Simulation summary

hcp Zn in P6₃/mmc / GGA-PBEsol / volume: 14.3 Å³/atom; vs measured: volume = 15.21 Å³/atom (diffraction)
ordered AlP₀.₂₅As₀.₇₅ in I4̄2m / GGA-PBEsol / volume: 22.3 Å³/atom
B₂PSb in P4̄m2 / GGA-PBE / volume: 14.8 Å³/atom
rock-salt ZrN in Fm-3m / DFT-LDA / volume: 11.6 Å³/atom; vs measured: volume = 11.99 Å³/atom (diffraction)
LaCu2 in P6/mmm / r²SCAN / volume: 20.6 Å³/atom; vs measured: volume = 20.76 Å³/atom (diffraction)
2H-CSi, under biaxial strain of -1% in the (101̄0) plane / GGA-PBE / volume: 10.4 Å³/atom; vs measured: unstrained CSi (P63mc): volume = 10.34 Å³/atom (diffraction)
ordered Sn₀.₂₅Si₀.₇₅ in P4̄m2 / GGA-PBEsol / volume: 23.2 Å³/atom
body-centered tetragonal In, +2.4% uniaxial deformation along [100] / DFT-LDA / volume: 25.0 Å³/atom; vs measured: unstrained In (I4/mmm): volume = 26.02 Å³/atom (diffraction)
cubic CdCl₃Cs, under 1.5 GPa / r²SCAN / volume: 28.0 Å³/atom; vs measured: CdCl3Cs (Pm-3m) at ambient pressure: volume = 28.12 Å³/atom (diffraction)
AlSb in F-43m / GGA-PBEsol / volume: 29.3 Å³/atom; vs measured: volume = 28.86 Å³/atom (diffraction)
ordered Sc₀.₅Al₀.₅N in P4̄m2, under biaxial strain of +1% in the (001) plane / DFT-LDA / volume: 12.1 Å³/atom
rock-salt HfN in Fm-3m / PET-OMAD-S (machine-learned potential) / volume: 11.4 Å³/atom; vs measured: volume = 11.53 Å³/atom (diffraction)
AlCo₂W in P4/mmm / GGA-PBEsol / volume: 11.9 Å³/atom
MgO₃Zn₂ in I4/mmm, -2.25% uniaxial deformation along [001] / MS2 / volume: 9.5 Å³/atom
rhombohedral Al₄C₃, under 8 GPa / r²SCAN / volume: 10.9 Å³/atom; vs measured: Al4C3 (R-3m) at ambient pressure: volume = 11.42 Å³/atom (diffraction)
B2 AuZn, under 20 GPa / r²SCAN / volume: 14.0 Å³/atom; vs measured: AuZn (Pm-3m) at ambient pressure: volume = 15.48 Å³/atom (diffraction)
Pd in Fm3̄m / PET-OMAD-S (machine-learned potential) / volume: 14.5 Å³/atom; vs measured: volume = 14.75 Å³/atom (diffraction)
cubic SnTe / r²SCAN / volume: 32.2 Å³/atom; vs measured: volume = 31.45 Å³/atom (diffraction)
TiW₂ in I4/mmm / EAM (force field) / volume: 16.4 Å³/atom
AuSb2 in Pa-3, at 8 GPa / PET-OMAD-S (machine-learned potential) / volume: 22.9 Å³/atom; vs measured: AuSb2 (Pa-3) at ambient pressure: volume = 24.60 Å³/atom (diffraction)
AgCuS in Cmcm / PET-OMAD-S (machine-learned potential) / volume: 17.6 Å³/atom; vs measured: volume = 18.00 Å³/atom (diffraction)
half-Heusler NiSbY / PET-MAD-S 1.6 (machine-learned potential) / volume: 21.1 Å³/atom; vs measured: volume = 20.96 Å³/atom (diffraction)
AlB2-type Si₂Y / rSCAN / volume: 19.0 Å³/atom; vs measured: volume = 17.53 Å³/atom (diffraction)
AsMgNa in P4/nmm / DFT-LDA / volume: 21.9 Å³/atom; vs measured: volume = 23.26 Å³/atom (diffraction)
α-LiMgP / PET-OMat-S+D3(BJ) (machine-learned potential) / volume: 17.1 Å³/atom
wurtzite AlN in P63mc, -2% biaxial strain in the (0001) plane / GGA-PBE / volume: 10.3 Å³/atom; vs measured: unstrained AlN (P63mc): volume = 10.43 Å³/atom (diffraction)
cubic SZn / r²SCAN / volume: 19.6 Å³/atom; vs measured: volume = 19.84 Å³/atom (diffraction)
A15 GeMo₃ / LAK / volume: 15.6 Å³/atom
rock-salt AsSc in Fm3̄m / GGA-PBEsol / volume: 19.9 Å³/atom; vs measured: volume = 20.39 Å³/atom (diffraction)
CsCl-type MgPd in Pm-3m / r²SCAN / volume: 15.7 Å³/atom; vs measured: volume = 15.19 Å³/atom (diffraction)
rock-salt CZr / GGA-PBE / volume: 13.0 Å³/atom; vs measured: volume = 12.98 Å³/atom (298 K, diffraction)
B11 AuTi / r²SCAN / volume: 16.8 Å³/atom; vs measured: AuTi (Pm-3m): volume = 17.23 Å³/atom (diffraction)